Task: estimate the DFT (PBE) result for BeZnS<sub>2</sub> in P-4m2, no. 115 (uniaxial strain ε = -1.2% along [001]).
Answer: volume 17.2 Å^3/atom

Task: estimate the PW91 result for ScSe in P6<sub>3</sub>/mmc, no. 194.
Answer: volume 20.8 Å^3/atom
As measured, ScSe (Fm-3m) has a volume of 20.09 Å³/atom (diffraction).

Q: What does PET-OMAD-S (machine-learned potential) give for half-Heusler HfNiSn?
A: The volume is 18.4 Å^3/atom.
Experiment gives it a volume of 18.77 Å³/atom (diffraction).

Q: What does DFT (PBE) give for TiMoN in P3m1, no. 156?
A: The volume is 12.3 Å^3/atom.

Q: What does DFT (LDA) give for HfZr<sub>3</sub>Al<sub>2</sub>C<sub>2</sub> in P3m1, no. 156?
A: The volume is 16.5 Å^3/atom.

Task: estimate the PET-MAD-S 1.6 (machine-learned potential) result for bcc Ba (uniaxial strain ε = +1.2% along [111]).
Answer: volume 63.7 Å^3/atom
Experiment gives unstrained Ba (Im-3m) a volume of 63.44 Å³/atom (300 K, diffraction).

Task: estimate the DFT (r2SCAN) result for NaNCO in R3m (+0.75% biaxial strain in the (0001) plane).
Answer: volume 14.0 Å^3/atom
Measurements on unstrained NaNCO (R3m) find a volume of 13.93 Å³/atom (diffraction).

Q: What does DFT (PBE) give for α-Ta ((001) plane strained biaxially by -1%)?
A: The volume is 18.2 Å^3/atom.
In experiments on unstrained Ta (Im-3m), the volume is 18.06 Å³/atom (diffraction).

Task: estimate the DFT (PBEsol) result for B3 BeS.
Answer: volume 14.2 Å^3/atom

Task: estimate the DFT (PBEsol) result for ZrW2 in Fd-3m.
Answer: volume 18.2 Å^3/atom
Experiment gives it a volume of 18.51 Å³/atom (diffraction).

Task: estimate the DFT (PBE) result for Al<sub>2</sub>NP in Pmc2<sub>1</sub>, no. 26.
Answer: volume 15.0 Å^3/atom

Q: What does PBE+D3 give for zinc-blende ZnS in F-43m, no. 216 (uniaxial strain ε = -1% along [110])?
A: The volume is 19.3 Å^3/atom.
In the lab, unstrained ZnS (F-43m) shows a volume of 20.51 Å³/atom (diffraction).